Simulation summary

Within HSE06@PBE, Au3Y3Sb4 (#220) ((001) plane strained biaxially by +2.4%, remaining dimensions unchanged) is found to have a calculated smallest direct gap of 1.024 eV.
Pt2SnS6 (#162) ((0001) plane strained biaxially by +2%, remaining dimensions unchanged) was studied in GW (G0W0 from PBE), where its calculated smallest direct gap equals 1.698 eV.
CdZnS2 (P-4m2) was studied in GW (G0W0 from PBEsol) (remark: doubtful: differences from other cells or methods may come from unequal k-meshes, smearings or other settings), where its calculated smallest direct gap equals 2.345 eV.
Mg2AsBr (#160) (P = 2 GPa) was studied in DFT (PBE), where its calculated smallest direct gap equals 0.168 eV.
hawleyite (cadmium(II) sulfide) (+1.5% (110) biaxial strain) was studied in PBE0, where its calculated smallest direct gap equals 2.489 eV. In the lab, unstrained CdS (sphalerite, F-43m) shows a band gap of 2.4 eV.
Within PBE+D3(BJ), SnTiS4 (#164) (+1.6% (0001) biaxial strain) is found to have a calculated smallest direct gap of 0.379 eV.
Within HSE06@PBE, SnBr4 (stannic bromide) (#215) is found to have a calculated smallest direct gap of 3.070 eV.
YSc4InN6 (Cm) (+1% biaxial strain in the (100) plane) was studied in hybrid DFT (HSE06), where its calculated smallest direct gap equals 1.655 eV.
Within HSE06+D3(BJ), CdSrNa2Sb2 (#26) is found to have a calculated smallest direct gap of 0.891 eV.
A sheet of SnBi2Te4 (on the lattice of GeBi2Te4) was studied in HSE06@PBE, where its calculated smallest direct gap equals 1.165 eV.
Within HSE06@PBE, 4H-SiC (P63mc) (+1.2% biaxial strain in the (0001) plane) is found to have a calculated smallest direct gap of 4.414 eV. In experiments on unstrained SiC (cubic, F-43m), the smallest direct gap is 6.0 eV (300 K).
Within GW (G0W0 from PBE), Bi2OTe2 (#129) is found to have a calculated smallest direct gap of 1.135 eV.
Within PBE0@PBE, trigonal LN is found to have a calculated smallest direct gap of 6.175 eV. As measured, LiNbO3 (R3c) has a smallest direct gap of 4.12 eV (optical absorption).
Within rev-vdW-DF2, Ba2ZrTiO6 (P4/mmm) (-1.5% biaxial strain in the (110) plane) is found to have a calculated smallest direct gap of 2.317 eV.
Within DFT (PBE), TiO2 (Fm-3m) (on the lattice of ZrO2) is found to have a calculated smallest direct gap of 1.486 eV. In the lab, unstrained TiO2 (anatase, I41/amd) shows a smallest direct gap of 3.98 eV (experiment quoted from earlier work).
Y2Sc2AlIn3N8 (P2) (-1.5% uniaxial strain along [001]) was studied in B3LYP, where its calculated smallest direct gap equals 2.489 eV.
Within DFT (r2SCAN), CuNa2LiSe2 (#187) (-0.5% (0001) biaxial strain) is found to have a calculated smallest direct gap of 0.764 eV.
ordered Hf0.25Zr0.75O2 (#115) (-2.4% (001) biaxial strain) was studied in hybrid DFT (HSE06), where its calculated smallest direct gap equals 6.021 eV.
ZnGa6SiN8 (P-42m) (+3.6% shear strain between [110] and [001]) was studied in DFT (PBEsol), where its calculated smallest direct gap equals 1.622 eV.
Within DFT (PBE), NbBiK2O6 (#225) (remark: doubtful) is found to have a calculated smallest direct gap of 0.191 eV.
Within DFT (r2SCAN), TaCu3As2I2 (#35) (P = 6 GPa) is found to have a calculated smallest direct gap of 0.799 eV.
ordered In0.5Sc0.5Y2N3 (#187) was studied in DFT (PBEsol), where its calculated smallest direct gap equals 0.866 eV.
Within PBE0@PBE, PbSiC2 (#160) is found to have a calculated smallest direct gap of 2.094 eV.
CsTlPb2F6 (R3) was studied in HSE06@PBE, where its calculated smallest direct gap equals 5.084 eV.